Computed values

Within AM05, the (100) surface of BaAgSF (P4/nmm) (4.2 Å film) is found to have an ionisation energy of 4.1 eV.

A sheet of La2PbI2 (P-3m1) (1 layer) was studied in HISS+SOC, where its ionisation energy equals 4.3 eV.

A sheet of SnSSe (P63mc) (1 layer) was studied in LAK (remark: doubtful), where its ionisation energy equals 6.8 eV.

A sheet of ZrS2 (R-3m) (1 layer) was studied in HSE06+D3, where its ionisation energy equals 7.1 eV. When ZrS2 (P-3m1) is measured, the ionisation energy is 6.9 eV (single crystal, (001) face, photoemission threshold).

Within HISS, the (010) Cd4HgS4Se surface (Cm) (slab thickness = 6.2 Å) is found to have an ionisation energy of 6.6 eV.

Within PBEsol+D3(BJ), a two-dimensional (2D) nanosheet of InGeTe3 (P-31m) (1-layer-thick film) is found to have an ionisation energy of 5.3 eV.

A (001)-cut slab of NaP (~10 Å thick, outermost Na replaced by K) was studied in HSEsol, where its ionisation energy equals 2.0 eV.

A two-dimensional (2D) nanosheet of PtSSe (C2/m) (2 monolayers) was studied in HSE12, where its ionisation energy equals 6.0 eV.

Within vdW-DF2, the (110) surface of NaAlF4 (Cmcm) (3.5 Å film) is found to have an ionisation energy of 8.7 eV.

A sheet of SnGeSe4 (P2/m) (1 layer) was studied in LDA, where its ionisation energy equals 5.8 eV.

A two-dimensional (2D) nanosheet of UO2F2 (R-3m) (3 monolayers) was studied in HISS+SOC, where its ionisation energy equals 11.0 eV.

The (100) surface of CdHg2Zn2Se5 (I-4m2) (4.2 Å film) was studied in HSE06, where its ionisation energy equals 5.9 eV.

A sheet of Sb4S2SeTe3 (Cm) (1 layer) was studied in LDA (remark: doubtful), where its ionisation energy equals 6.1 eV.

Within HISS+SOC, a two-dimensional (2D) nanosheet of PbAt2 (P63mc) (1-layer-thick film) is found to have an ionisation energy of 5.9 eV.

Within HSE06+D3, a sheet of SiSbSe3 (R-3) (1 layer) is found to have an ionisation energy of 5.8 eV.

Within LAK, the (100) surface of Rb5Cl4I (C2/m) (13.6 Å film) is found to have an ionisation energy of 4.6 eV.

Within r²SCAN, the (110) NaRaIrH6 surface (F-43m) (slab thickness = 11.2 Å) is found to have an ionisation energy of 4.6 eV.

Within PBEsol, the (10-10) Na3Ba3AsSb2 surface (P-62m) (slab thickness = 7.2 Å) is found to have an ionisation energy of 3.0 eV.

the (010) InAl4PAs4 surface (Cm) (slab thickness = 4.0 Å) was studied in PBEsol, where its ionisation energy equals 5.6 eV.

Within HSE06, the (001) Sr5Se4Te surface (I4/m) (slab thickness = 6.3 Å) is found to have an ionisation energy of 5.1 eV.

Within HSE06, the (11-20) K2Na2HgAs2 surface (R-3m) (slab thickness = 5.3 Å) is found to have an ionisation energy of 3.3 eV.

A (001)-cut slab of PbCl2 (~9 Å thick, outermost Cl replaced by F) was studied in PBEsol, where its ionisation energy equals 6.4 eV.

Within HSE06, the (11-20) InAl3P2Sb2 surface (P3m1) (slab thickness = 6.3 Å) is found to have an ionisation energy of 5.5 eV.

the (010) Cs2Li3I5 surface (C2/m) (slab thickness = 9.3 Å) was studied in LDA, where its ionisation energy equals 5.6 eV.